First-principles data

Q: What does GW (G0W0@PBE) give for CuCl (Fm-3m)?
A: The theoretical E_gap is 1.49 eV.
Measurements on CuCl (F-43m) find a band gap of 3.35 eV.

Task: estimate the DFT-r2SCAN result for T2-Mo5B2Si (+2.4% biaxial strain in the (001) plane).
Answer: theoretical E_gap 0.00 eV
When unstrained Mo5B2Si (I4/mcm) is measured, the band gap is 0 eV (a metal, no gap).

Q: What does GW (G0W0@PBE) give for antifluorite Rb2Te?
A: The theoretical E_gap is 3.42 eV.
As measured, Rb2Te (phase not stated) has a band gap of 3.3 eV.

Q: What does DFT-HSE06 give for K3RbSeTe4 (Imm2, no. 44) (-1% biaxial strain in the (001) plane)?
A: The theoretical E_gap is 1.16 eV.